When CdLaAu2Zn2 in P-3m1 is calculated with r²SCAN, the atomic volume is 20.7 Å3/atom.

We ran OFR2 on tetragonal intermetallic OsSn₂ in No. 140 (+3% uniaxial strain along [100], other dimensions held) and found that its electronic DOS in a window of about ±0.2 eV centered on the Fermi energy is 0.830 states/eV per atom.

When monoclinic ZrSi₃S₈ in No. 12 is calculated with SevenNet-0+D3(BJ) (machine-learned potential), the ΔE vs. P3̄m1 order is -0.666 meV per atom.

We ran GGA-PBEsol on rhombohedral VMn₂GaO₆ (vanadium manganese gallium oxide) in No. 146 (-1.6% biaxial strain in the (0001) plane) and found that its net magnetic moment μ is 1.00 Bohr magnetons per atom.

We ran LDA on monoclinic Mg₂PbZnS₄ (magnesium lead zinc sulfide) in No. 6 and found that its atomic volume is 22.4 Å3/atom.

When orthorhombic perovskite TiCdO₃ in No. 62 is calculated with WC, the computed band gap Eg is 2.19 eV. In the lab, it shows a band gap of 2.8 eV (powder, diffuse reflectance).

When Ag2HgSiS3Se in Cm is calculated with r²SCAN, the shear sound speed (polycrystalline) is 1.676 km s⁻¹ and the θD^el is 197.4 K.

We ran optPBE-vdW on monoclinic CoGe and found that its electronic DOS in a window of about ±0.2 eV centered on the Fermi energy is 0.575 states/eV per atom.

When monoclinic YFeC₂ (yttrium iron carbide) in No. 9 is calculated with PET-OMat-S (machine-learned potential), the VRH shear modulus G is 72.15 GPa, the VRH Young's modulus is 188.0 GPa, the Voigt-Reuss-Hill Poisson ratio ν_VRH is 0.303, the longitudinal sound speed in the polycrystalline material is 6.660 km s⁻¹, the shear sound speed (polycrystalline) is 3.540 km s⁻¹ and the θD^el is 512.0 K.

When trigonal NbSnPtS₆ (niobium tin platinum sulfide) in No. 156 (+3.38% shear strain between [1-100] and [11-20]) is calculated with MS-PBEl, the electronic DOS in a window of about ±0.2 eV centered on the Fermi energy is 0.253 states/eV per atom.

We ran PBEsol+U on Zr2N2O in I4/mmm (remark: doubtful) and found that its me* is 0.31 m_e.

We ran vdW-DF-C09 on 3R-FeCuO₂ (remark: doubtful: it includes the strain energy of another functional's geometry) and found that its ΔEf is -1.09 eV/atom. Experimentally, FeCuO2 (R-3m) has a formation enthalpy of -127.3 kcal/mol (single crystal, 298 K).

When hexagonal CdS (cadmium sulfide) in No. 186 is calculated with GGA-PBEsol, the density is 4.834 g/cm^3, the average nearest-neighbor distance is 2.526 Å, the a is 4.127 Å, the c-axis lattice parameter is 20.19 Å and the average distance from the Cd site to its 4 nearest neighbors is 2.526 Å. As measured, CdS (hexagonal, P63mc) has a density of 4.826 g/cm³ (single crystal, 298 K).

When Ba2In2O5 in Ima2 (-0.5% biaxial strain in the (001) plane) is calculated with r²SCAN, the maximum first-shell bond length around oxygen is 2.305 Å and the out-of-plane strain normal to (001) is 0.419 %.

When hexagonal intermetallic ScNbZr₆ in No. 187 is calculated with PET-OMat-S (machine-learned potential) (remark: without LO-TO splitting), the highest Γ-point phonon frequency is 207 cm⁻¹.

When tetragonal intermetallic Ta₂RuCo in No. 123 (at 12 GPa) is calculated with SCAN, the net magnetic moment μ is 0.00 Bohr magnetons per atom.

When fct PtCo (-2.25% biaxial strain in the (001) plane) is calculated with OFR2, the atomic volume is 12.7 Å3/atom. In the lab, unstrained PtCo (P4/mmm) shows a volume of 13.34 Å³/atom (diffraction).

We ran MACE-MPA-0 (machine-learned potential) on tetragonal intermetallic Hf₂ZrCo₃ in No. 123 and found that its lowest zone-centre optic mode frequency (negative when imaginary) is 56.21 cm⁻¹.

We ran GGA-PBEsol on InAl2Ga2P3As2 in Cm and found that its computed Eg^dir is 1.341 eV.

We ran PET-OMat-S (machine-learned potential) on monoclinic intermetallic MnCo₂Pt₈ in No. 12 (-2% biaxial strain in the (100) plane) and found that its atomic volume is 14.5 Å3/atom.

When tetragonal intermetallic Y₄FeZn₃ in No. 123 is calculated with GGA-PBEsol (remark: without LO-TO splitting), the highest Γ-point phonon frequency is 170 cm⁻¹.

We ran PET-OMat-S (machine-learned potential) on Hg3Zn3S4Te2 in P3m1 and found that its VRH shear modulus G is 14.61 GPa, its VRH Young's modulus is 39.67 GPa, its elastic tensor component C11 is 61.09 GPa, its elastic tensor component C12 is 34.58 GPa, its elastic tensor component C13 is 34.27 GPa and its elastic tensor component C33 is 97.18 GPa.

We ran HSEsol on orthorhombic SnPtO₄ (tin platinum oxide) in No. 65 and found that its me* is 0.30 m_e.

We ran r²SCAN on CdGa4P4S in R3m (+1.5% biaxial strain in the (10-10) plane) and found that its computed Eg^dir is 1.661 eV.